{"formula": "Mn₂AlGe", "sg": "#107", "case": "uniaxially strained by +1% along [110]", "xc": "SevenNet-l3i5 (machine-learned potential)", "remark": "without LO-TO splitting", "highest-frequency Γ mode without LO–TO splitting [cm⁻¹]": 414}
{"formula": "wolframite-type NiMoO₄", "case": "ε_biax = +1% in the (010) plane", "xc": "HSE06 hybrid DFT", "remark": "not the ground state; without LO-TO splitting", "highest-frequency Γ mode without LO–TO splitting [cm⁻¹]": 890, "expt.": "unstrained NiMoO4 (P2/c): highest zone-centre phonon 852 cm⁻¹ (polycrystal, 295 K, Raman spectroscopy)"}